DFT results

MACE-MPA-0 (machine-learned potential) predicts that tetragonal MgLi$_{2}$SnS$_{4}$ (space group I-42m) has a Voigt–Reuss–Hill shear modulus of 18.51 GPa, a VRH-averaged elastic modulus E of 47.56 GPa, a C$_{11}$ of 53.76 GPa, a C$_{12}$ of 34.96 GPa, a C$_{13}$ of 27.81 GPa and a C$_{33}$ of 45.86 GPa.

GAM gives L12 Mn$_{3}$Ge (-0.8% equibiaxial strain in (111)) a computed band gap of 0.0 eV. Measurements on unstrained Mn3Ge (phase not stated) find a band gap of 0 eV (a metal, no gap).

MVS gives chalcopyrite CuBSe$_{2}$ a photon energy at which the absorption coefficient reaches 10 μm⁻¹ of 3.083 eV, a reflectivity at 589 nm of 25.81 %, a refractive index at 589 nm of 3.066, a 589 nm extinction coefficient of 0.000, a refractive index at 193 nm of 2.721 and a 193 nm extinction coefficient of 1.387.

PET-MAD-S 1.6 (machine-learned potential) predicts that Au7Al (space group P-1) (remark: doubtful; without LO-TO splitting) has a highest Γ-point phonon frequency of 267 cm-1.

GGA-PBEsol predicts that CsCdIrCl6 (space group P312) (on the lattice of CsMgIrCl6) (remark: doubtful) has a conduction-band effective mass of 1.87 m_e.

GGA-PBEsol gives Y2Ni2Sn (space group Immm) a DOS within ~0.2 eV of E$_{F}$ of 0.722 states/eV per atom.

r²SCAN gives monoclinic HgZn$_{3}$SSe$_{3}$ (space group Cm) a conduction-band effective mass of 0.10 m_e.

optB88-vdW predicts that rhombohedral Co$_{2}$AgCu$_{3}$Al$_{2}$ (space group R3m) has a magnetic moment per atom of 0.1 μB per atom.

TASK gives Rb2MgZn2S4 (space group C2/m) a computed band gap of 4.7 eV.

GGA-PBEsol gives tetragonal Sr$_{2}$OPo (space group P4/nmm) a cell volume per atom of 27 A^3/atom.

HSE06 gives orthorhombic IrCo$_{3}$ (space group Imm2) (remark: doubtful: it includes the strain energy of another functional's geometry) an E$_{f}$ of 0.0 eV/atom.

rVV10 gives monoclinic C$_{14}$H$_{24}$Si$_{2}$ (space group C2/m) (under 2 GPa) a cell volume per atom of 8 A^3/atom. As measured, C14H24Si2 (C2/m) at ambient pressure has a volume of 10.27 Å³/atom (173 K, diffraction).

OFR2 gives orthorhombic PtPdNiGa (space group Pmmm) a reflectivity at 589 nm of 66.73 %, a refractive index at 589 nm of 3.046, a 589 nm extinction coefficient of 4.501, a refractive index at 193 nm of 1.635 and a 193 nm extinction coefficient of 1.824.

EV93 gives hexagonal Ga$_{2}$AlN$_{2}$Sb (space group P6$_{3}$mc) (under 1.5 GPa) (remark: doubtful) a DOS within ~0.4 eV of E$_{F}$ of 0.196 states/eV per atom.

GGA-PBEsol predicts that tetragonal TbMnSb$_{2}$ (space group P4/nmm) (+2.4% equibiaxial strain in (001)) has a magnetic moment per atom of 1.4 μB per atom.

GGA-PBEsol gives rhombohedral HfSiC$_{2}$ (space group R3m) (uniaxially strained by +2.25% along [0001], zero transverse strain) a computed band gap of 0.6 eV.

GGA-PBEsol predicts that stannite Cu2CdGeSe4 (space group I-42m) (+2.4% uniaxial strain along [110]) has a cell volume per atom of 23 A^3/atom.

HSE06 predicts that LaLiCdAs2 (space group P3m1) has a conduction-band effective mass of 0.46 m_e.

RPA@r²SCAN predicts that tetragonal PdCuGa$_{2}$ (space group P4/mmm) has an E$_{f}$ of -0.3 eV/atom.

LDA predicts that tetragonal Ti$_{5}$CuNi$_{2}$ (space group P4$_{2}$/mmc) (remark: doubtful: it includes the strain energy of another functional's geometry) has an E$_{f}$ of -0.1 eV/atom.

GGA-PBEsol predicts that tetragonal Y$_{2}$CoCu (space group P4/mmm) (remark: not the ground state) has a wavenumber of the lowest-lying optical phonon at the Brillouin zone centre (negative if imaginary) of 90.09 cm-1.

HISS gives monoclinic AuSi$_{4}$Sb$_{2}$ (space group C2/m) (+1% equibiaxial strain in (001)) a computed band gap of 0.0 eV.

GGA-PBEsol gives trigonal NiAgCu$_{2}$Al$_{6}$ (space group P3m1) a C$_{33}$ of 251.1 GPa, a C$_{44}$ of 56.14 GPa, a polycrystalline Poisson's ratio ν (Hill average) of 0.285, a polycrystalline P-wave velocity of 6.209 km s⁻¹, an isotropic aggregate V$_{S}$ of 3.404 km s⁻¹ and an elastic-constant Debye temperature T$_{D}$ of 459.2 K.

GGA-PBEsol predicts that rhombohedral CaLa$_{2}$MnO$_{6}$ (space group R-3) has an E$_{f}$ of -2.9 eV/atom.

HSE06+D3(BJ) gives orthorhombic C$_{5}$H$_{10}$CdN$_{4}$O$_{4}$S$_{2}$ (space group P2$_{1}$2$_{1}$2$_{1}$) (under 6 GPa) a computed minimum direct energy gap of 5.289 eV.

HSE06 gives monoclinic Ge$_{2}$TeS$_{3}$ (space group C2) (uniaxially strained by +1% along [010], zero transverse strain) a computed minimum direct energy gap of 2.805 eV and a median optical transition energy E$_{med}$ of 6.155 eV.

GGA-PBEsol gives tetragonal CsCuBr$_{2}$ (space group P4/nmm) (remark: doubtful) a reciprocal of the direction-averaged inverse hole effective mass of 1.197 m_e.

SevenNet-l3i5 (machine-learned potential) predicts that rhombohedral Ba$_{2}$SbBr (space group R-3m) (in the unit cell of Ba$_{2}$BiBr) has a B$_{0}$ of 10 GPa.

LDA (VWN) gives CeNi2P2 (space group I4/mmm) (remark: doubtful: the average over energy may be far from the value at the Fermi level itself, and can even change the other way) a DOS within ~0.2 eV of E$_{F}$ of 1.102 states/eV per atom.

PBEsol+U gives C15 EuRh$_{2}$ a DOS within ~0.2 eV of E$_{F}$ of 1.390 states/eV per atom, an electron spin polarization in an energy window around E$_{F}$ of 46.36 % and a maximum local spin moment of 6.690 Bohr magnetons.

HSE06 predicts that cubic Pt$_{7}$Ag (space group Fm-3m) has a B$_{0}$ of 250 GPa.

GGA-PBEsol gives orthorhombic ScBiO$_{4}$ (space group Cmmm) (under 4 GPa) a reciprocal of the direction-averaged inverse hole effective mass of 1.559 m_e.